First-principles data

Crystal  Space group  Case  Theory  Result  experiment
Mg-Pt-Ag compound Mg2PtAg  Fm-3m, no. 225  -  DFT (PBE)  net magnetic moment μ 0.00 Bohr magnetons per atom  -
ZnMnSi2As4  I-4, no. 82  double counting: following, kelvin: 600  PBEsol+DMFT at 600 K  proportion of states on the magnetic ions at that gap's poorer edge 5 %  -
Y2Co11Ni6  R-3m  -  r2SCAN meta-GGA  enthalpy of formation -0.14 eV per atom  -
uranium osmium carbide (U2OsC2)  I4/mmm, no. 139  -  r2SCAN meta-GGA  maximum atomic magnetic moment μ_max 0.90 μ_B; μ_0M_s 0.00 T; abs((N_↑ − N_↓)/(N_↑ + N_↓)) at EF 0.0 %; ferromagnetic stabilization energy relative to the lowest competing magnetic order -19 meV per magnetic atom  -
AlO2H  R-3m, no. 166  -  DFT (PBE)  average volume per atom 7.9 Å3/atom  AlO2H (Pnma): volume = 7.38 Å³/atom (diffraction)
holmium tungsten nitride (Ho3WN4)  Fm-3m, no. 225  NM calculation  r2SCAN meta-GGA  volumetric mass density 11.75 g/cm^3; total density of states (TDOS) at EF 0.249 per eV per atom  -
barium cobalt oxide (Ba4CoO5)  Cmcm, no. 63  -  r2SCAN+U  maximum atomic magnetic moment μ_max 0.94 μ_B; μ_0M_s 0.00 T; ferromagnetic stabilization energy relative to the lowest competing magnetic order -2 meV per magnetic atom  -
CoOF  Pmmn, no. 59  -  r2SCAN+U+rVV10  calculated smallest direct gap 1.66 eV  -
Cu6GdO8I  Fm-3m, no. 225  -  r2SCAN meta-GGA  theoretical specific capacity for lithium insertion 33 mAh/g; average Li intercalation voltage 2.64 V  -
lead manganese oxide (Pb5Mn3O12)  R3, no. 146  -  r2SCAN+U  maximum atomic magnetic moment μ_max 2.64 μ_B; μ_0M_s 0.13 T; ferromagnetic stabilization energy relative to the lowest competing magnetic order -13 meV per magnetic atom  -
manganese oxide (MnO)  Cmmm, no. 65  -  r2SCAN+U  net magnetic moment μ 0.00 Bohr magnetons per atom  -
MgCO3  P2_13, no. 198  -  r2SCAN meta-GGA  calculated bandgap 5.38 eV  -
ordered Cd0.5Zn0.5Te  P-4m2, no. 115  -  HSEsol  net magnetic moment μ 0.00 Bohr magnetons per atom  -
dysprosium copper antimonide (DyCuSb2)  P4/nmm, no. 129  -  r2SCAN meta-GGA  volumetric mass density 8.60 g/cm^3; decomposition energy ΔEd (compound minus competing phases) 0 meV/atom; total density of states (TDOS) at EF 0.30 per eV per atom  -
MgP2O6  C2, no. 5  -  r2SCAN meta-GGA  net magnetic moment μ 0.00 Bohr magnetons per atom  -
MnSnO3(OH)  Cc  -  r2SCAN+rVV10  net magnetic moment μ 0.57 Bohr magnetons per atom  -
NaIrTe2  R-3m  -  r2SCAN meta-GGA  enthalpy of formation -0.57 eV per atom  -
Cr5CsTe4S4  C2/m, no. 12  -  DFT (PBE)  volumetric mass density 5.22 g/cm^3; decomposition energy ΔEd (compound minus competing phases) 14 meV/atom; atomization energy per atom 3.65 eV per atom  -
kesterite-type SnZnCu2S4  -  -  DFT (PBE)  enthalpy of formation -0.47 eV per atom  formation enthalpy = -467.6 kJ/mol
Tl2HgSnSe4  C222  -  r2SCAN+rVV10  average volume per atom 28.8 Å3/atom  -
YbHf2O4S  Cmcm  -  r2SCAN meta-GGA  enthalpy of formation -3.38 eV per atom  -
potassium chromium oxide (KCrO2)  P6_3mc, no. 186  -  DFT (PBE)  net magnetic moment μ 0.00 Bohr magnetons per atom  -
yttrium copper silicide (Y2CuSi3)  P6/mmm, no. 191  -  r2SCAN meta-GGA  enthalpy of formation -0.79 eV per atom  -
Zr-Fe-Ir compound Zr8FeIr3  C222, no. 21  -  r2SCAN meta-GGA  volumetric mass density 9.38 g/cm^3; decomposition energy ΔEd (compound minus competing phases) 52 meV/atom; atomization energy per atom 6.51 eV per atom; total density of states (TDOS) at EF 0.79 per eV per atom  -